We ran r²SCAN+D3(BJ) on 1T-SnSSe (+1.2% (0001) biaxial strain) and found that its mean electronic relative permittivity is 9.163.
When ordered AlP0.8As0.2 [#119] is calculated with PBE, the lowest optical phonon at the zone centre (negative if imaginary) is 86.85 cm⁻¹.
When tin antimonide [#216] is calculated with SCAN (remark: doubtful), the energy relative to the P6/mmm structure is 147.5 meV/atom.
We ran PBE on Li4RuIrO6 [#5] (+2.4% (010) biaxial strain) and found that its volume is 10 Å³/atom.
We ran PBE+U on BaCo2As2O8 [#148] and found that its largest spin moment on one atom is 2.730 μB. Measurements on it find an ordered moment of 2.5 μB (single crystal, for Co, 1.8 K, VSM).
When SnGe4SeTe4 [R3m] (+2.4% biaxial strain in the (0001) plane) is calculated with rVV10, the computed smallest direct gap is 0.724 eV.
When rhombohedral molybdenum(IV) sulfide ([0001]–[11-20] shear strain: +0.75%) is calculated with LDA (remark: without LO-TO splitting), the highest zone-center phonon frequency is 470 cm-1. As measured, unstrained MoS2 (P63/mmc) has a highest zone-centre phonon of 470 cm⁻¹ (300 K, infrared reflectivity).
When PbZrO2Se [#123] is calculated with LDA, the volume is 18 Å³/atom.
When Y2O3 [P-421c] (+0.8% biaxial strain in the (110) plane) is calculated with PBEsol, the energy relative to the unstrained cell is 0.692 meV/atom and the mean in-plane stress, positive in tension is 0.968 GPa.
When hcp Rh [P63/mmc] (+1% uniaxial strain along [0001], other dimensions held) is calculated with PET-OMAD-S (machine-learned potential), the energy relative to the unstrained cell is 1.878 meV/atom and the uniaxial stress, positive in tension is 4.364 GPa.
When PbGe3Se4 [#8] is calculated with PBEsol, the volume is 24 Å³/atom.
We ran MACE-MPA-0 (machine-learned potential) on Ba2Mn3As2O2 [I-4m2] (-3% uniaxial strain along [110]) and found that its energy relative to the unstrained cell is 4.820 meV/atom and its uniaxial stress, positive in tension is -2.273 GPa.
We ran EAM (force field) on W3Ta5 [#10] ([001]–[010] shear strain: +1.5%) and found that its energy relative to the unstrained cell is 1.053 meV/atom and its shear stress is 1.314 GPa.
We ran PET-OMAD-S (machine-learned potential) on Cd6S5Se [#164] and found that its bulk modulus is 76 GPa.
We ran LDA on TiVSn2S8 [#12] and found that its net magnetic moment is 0.1 μB/atom.
We ran PBEsol on TiVO4 [#119] and found that its lattice constant a is 3.744 Å, its lattice constant c is 9.373 Å, its density is 4.115 g/cm³, its mean distance to the nearest neighbour is 1.910 Å, its shortest distance from V to its first shell of neighbours is 1.902 Å and its longest distance from V to its first shell of neighbours is 1.927 Å.
When V2TaNbC4 [#12] is calculated with PBE (remark: doubtful: it includes the strain energy of another functional's geometry), the formation energy is -0.5 eV/atom.
When Sc2LuAlO6 [#187] (-3% [0001] uniaxial strain) is calculated with r2SCAN, the computed smallest direct gap is 4.217 eV.
We ran PBE on ordered Zr0.5Ti0.5Se2 [#65] and found that its volume is 25 Å³/atom. In experiments on Zr0.5Ti0.5Se2 (P2/m), the volume is 23.13 Å³/atom (diffraction).
When ThTe2 [Pnma] is calculated with r²SCAN+SOC, the volume is 32 Å³/atom.
When KLaZr2O6 [Pmm2] is calculated with PBE, the formation energy is -3.2 eV/atom.
We ran HSE06 on an ultrathin sheet of Bi3SbTe6 (in-plane strain: -2.4%, biaxial) (remark: doubtful: the step to a band edge, which was taken from another method's bands, may not hold here) and found that its computed band gap is 1.4 eV.
We ran PBEsol on Hf3SiO8 [#71] and found that its mean electron effective mass is 0.79 m_e.
We ran r2SCAN on ordered Mg0.5Zn0.5O [#160] and found that its formation energy is -2.2 eV/atom.